First-principles data

Formula	Symmetry	System	Theory	Volume per atom [Å³ per atom]	measured
ZnS (zinc(II) sulfide)	P63mc, No. 186	(11-20)-plane biaxial strain: -0.8%	Stillinger-Weber (force field)	19.6	unstrained ZnS (16-layer polytype, P63mc): volume 19.78 Å³/atom (diffraction)